Calculated properties

- SrNbO3 (space group I4/mcm): r2SCAN volume 13.1 Å³/atom [experiment: SrNbO3 (Pnma): volume = 13.07 Å³/atom (diffraction)]